PBEsol run on BSb, sheet, +2% in-plane biaxial strain finished: strain energy per atom = 18.51 meV per atom, mean in-plane 2D stress (positive = tensile) = 2.370 N/m
PBEsol run on WMoS2Te2, sheet, +2% biaxial strain in its plane finished: CBM effective mass = 0.42 m_0
HSE06 run on LiCrS2 [#12], +1.6% (001) biaxial strain finished: calculated band gap E_g = 2.19 eV
non-SCC DFTB (tight binding) run on SiC [#156] finished: average volume per atom = 10.5 Å³/atom; vs measured: SiC (R3m): volume = 10.36 Å³/atom (diffraction)